ZrSiC2 (space group P63mc)
functional: HSE06@PBE
calculated E_gap: 1.60 eV

zinc-blende GaSb (space group F-43m)
functional: PBE+D3
bulk modulus B0: 48 GPa
lab value: bulk modulus = 56.3 GPa (zincblende)

LaCu2Ge2 (space group I4/mmm)
functional: r²SCAN
D(E) averaged from about 0.2 eV below to about 0.2 eV above EF: 0.277 states/eV per atom

MnCoV4O8 (space group I-4)
functional: PBE+U
net magnetic moment μ: 0.00 μB/atom

ZrSi4C5 (space group R3m)
functional: GGA-PBEsol
theoretical density: 3.841 g/cc
nearest-neighbor distance averaged over all atoms: 1.918 angstrom
a-axis length: 3.153 angstrom
cell length c: 39.71 angstrom
mean Zr-site bond distance (CN = 4): 2.123 angstrom

Mn4HgPb (space group P-6m2), +2.4% isotropic strain within the (10-10) plane
functional: DFT-LDA
D(E) averaged from about 0.2 eV below to about 0.2 eV above EF: 1.004 states/eV per atom
spin polarization near EF: 17.26 %
maximum spin magnetic moment on a single atom: 3.249 Bohr magnetons

Ti3GeO8 (space group P2), keeping the Sn3GeO8 lattice
functional: revPBE
CBM effective mass: 1.50 m₀

Ti4V3N7 (space group C2/m), +2% uniaxial deformation along [100]
functional: TPSS
D(E) averaged from about 0.4 eV below to about 0.4 eV above EF: 0.481 states/eV per atom

HfTi3N4 (space group P4/mmm)
functional: GGA-PBE
Fermi-level density of states: 0.436 states/eV per atom

TiMo2ReTe8 (space group P-6m2)
functional: optB88-vdW
D(E) averaged from about 0.4 eV below to about 0.4 eV above EF: 0.415 states/eV per atom

BAl3As4 (space group Amm2), ordered Imm2 structure
functional: GGA-PBE
remark: doubtful: it includes the strain energy of another functional's geometry
E_f: -0.21 eV atom⁻¹

GaSc3N4 (space group P-43m)
functional: AM05
directional harmonic mean hole mass ⟨1/mh*⟩⁻¹: 2.357 m₀

Sn4S7Se (space group R3m)
functional: PW91
CBM effective mass: 0.38 m₀

FeNiS2 (space group Fd-3m)
functional: PET-OMat-S (machine-learned potential)
GH: 29.51 GPa
Young's modulus (Voigt–Reuss–Hill average): 81.36 GPa
C11: 203.1 GPa
C12: 65.92 GPa
C44: 15.41 GPa

Ni3AgAl4 (space group Cmmm), -0.75% isotropic strain within the (001) plane
functional: GGA-PBEsol
mean atomic volume: 12.6 Å3/atom

V2STe2 (space group P3m1), -3.6% biaxial strain in the (0001) plane
functional: GGA-PBE
average in-plane stress (tensile positive): -8.735 GPa

MoReS4, sheet, on the lattice of MoReSe4
functional: GGA-PBE
vacuum work function: 4.43 eV

HfTi3 (space group P4/mmm), +2.25% shear, axes [110] and [001]
functional: GGA-PBE
frequency of the lowest Γ-point optical mode (negative values denote imaginary frequencies): 96.65 cm⁻¹

GeBi3SbTe7 (space group P3m1), -1.5% isotropic strain within the (0001) plane
functional: rVV10
a-axis length: 4.372 angstrom
cell length c: 24.56 angstrom
theoretical density: 7.004 g/cc
nearest-neighbor distance averaged over all atoms: 3.094 angstrom
distance from germanium to the closest atom in its first coordination shell: 3.047 angstrom
longest Ge–neighbour distance in the first coordination sphere: 3.055 angstrom

InGaAlN3 (space group P3m1)
functional: GGA-PBEsol
Debye characteristic temperature from elastic data: 547.2 K

SiO2 (space group Fddd), +0.5% isotropic strain within the (001) plane
functional: GGA-PBEsol
mean atomic volume: 13.9 Å3/atom
lab value: unstrained SiO2 (P3121): volume = 12.58 Å³/atom (diffraction)

InGaS3 (space group Cm), +1.5% isotropic strain within the (010) plane
functional: DFT-LDA
directional harmonic mean hole mass ⟨1/mh*⟩⁻¹: 0.960 m₀
energy relative to the unstrained structure: 3.590 meV/atom
average in-plane stress (tensile positive): 1.956 GPa

Ni2TiO5 (space group C2/c)
functional: PBE+U
net magnetic moment μ: 0.25 μB/atom

AgInTe2 (space group P-4m2)
functional: PET-MAD-S 1.6 (machine-learned potential)
frequency of the lowest Γ-point optical mode (negative values denote imaginary frequencies): 32.27 cm⁻¹